Calculated properties

| crystal | symmetry | case | theory | remark | atomic volume [Å3/atom] | measured |
|---|---|---|---|---|---|---|
| NbWSiC3 | P3m1 | -0.8% biaxial strain in the (10-10) plane | DFT (PBEsol) | - | 12.1 | - |
| Ca2La2AlGa3Si4 | Cm | - | DFT (PBEsol) | - | 21.5 | - |
| KSe4S4 | I-4 | - | DFT (PBEsol) | doubtful: it relaxed to a cell whose proportions differ from the given one's by over 8% | 31.2 | - |
| TaNiGe | Pnma | - | DFT (LDA) | - | 13.5 | - |
| C2TaVW2 | Cm | - | r2SCAN+SOC | - | 12.4 | - |
| GaGeKSSe3 | P1 | - | hybrid DFT (HSE06) | - | 29.4 | - |
| CoFe2Mn | I4/mmm | - | MACE-MPA-0 (machine-learned potential) | - | 11.1 | - |
| GeHfSi3W | P4mm | - | DFT (r2SCAN) | - | 15.0 | - |
| Rb3SeO4F | P-43m | - | SevenNet-0 (machine-learned potential) | - | 22.1 | - |
| Au4InSc | Cmmm | - | PET-OMat-S (machine-learned potential) | - | 18.9 | - |
| Au2CaGa2Sr | P-3m1 | +0.75% strain applied along the [1-100] axis | DFT (r2SCAN) | - | 23.2 | - |
| LaNaO4V | P4/nmm | - | DFT (r2SCAN) | not the ground state | 12.8 | - |
| CoTa2 | I4/mcm | - | EAM (force field) | - | 15.7 | volume 15.49 Å³/atom (diffraction) |
| Li2S | Pnma | -1.5% biaxial strain in the (100) plane | DFT (r2SCAN) | - | 14.0 | unstrained Li2S (Fm-3m): volume 15.62 Å³/atom (diffraction) |
| CHf2N3Ta2 | P3m1 | - | DFT (r2SCAN) | - | 11.2 | - |
| AlIn2N5Sc2 | R-3m | - | DFT (PBEsol) | - | 11.1 | - |
| Ba4SeTe3 | Pmmm | - | SevenNet-l3i5 (machine-learned potential) | - | 42.3 | - |
| NbSe4 | P4/mcc | - | DFT (PBEsol) | - | 22.0 | - |
| LiPtTaZn | F-43m | - | DFT (r2SCAN) | - | 14.5 | - |
| Mg4La5Y3 | I4/mmm | - | PET-OMat-S (machine-learned potential) | - | 31.7 | - |
| Cs2FI3V | Immm | - | AM05 | - | 36.2 | - |
| Cd3MgS4 | P-43m | - | PET-OMAD-S (machine-learned potential) | - | 24.2 | - |
| AuS2Sb | Pm | - | rVV10 | doubtful: it relaxed to a cell whose proportions differ from the given one's by over 8% | 27.1 | - |
| Hf2InN | R3m | - | PET-OMAD-S (machine-learned potential) | - | 16.5 | - |